## beta-TaLi3O4 (C2/c, monoclinic), [001] axis strained uniaxially by +2%
HSE06 results
computed electronic band gap: 6.2 eV
experimental value: unstrained TaLi3O4 (C2/c): smallest direct gap 4.85 eV (diffuse reflectance)

## Cu2PdFe (I-4m2, tetragonal), two-up, one-down spin sequence
N12 results
net magnetic moment μ: 0.3 μB/atom

## D8m W5Si3
r²SCAN+SOC results
average DOS within approximately ±0.4 eV of the Fermi level: 0.535 states/eV per atom

## Co3MnTe2Se2 (Cmm2, orthorhombic)
PBEsol results
average DOS within approximately ±0.2 eV of the Fermi level: 0.740 states/eV per atom
degree of spin polarisation around EF: 13.35 %
Hill shear modulus: 19.35 GPa
modulus of elasticity (Hill average): 52.46 GPa
maximum site-projected spin moment: 1.847 μB
Poisson's ratio (Hill): 0.356

## Cu2Cr (I4/mmm, tetragonal)
MACE-MPA-0 (machine-learned potential) results
remark: not the ground state
cell volume per atom: 12 Å³/atom

## baddeleyite-type TiO2
revTPSS results
remark: doubtful: it includes the strain energy of another functional's geometry
formation energy per atom: -3.0 eV atom⁻¹
experimental value: TiO2 (phase not stated): formation enthalpy -3.246 eV/atom (298.15 K)

## ZnGeF6 (P-31c, trigonal)
LDA results
effective mass of electrons: 0.50 m₀

## Y4P3Bi (Pm-3m, cubic)
r2SCAN results
lattice parameter a: 5.858 angstrom
crystal density: 5.431 g cm⁻³
mean nearest-neighbour distance: 2.929 angstrom
shortest Bi–neighbor distance in the first coordination shell: 2.929 angstrom
d_max from Bi to its first coordination shell: 2.929 angstrom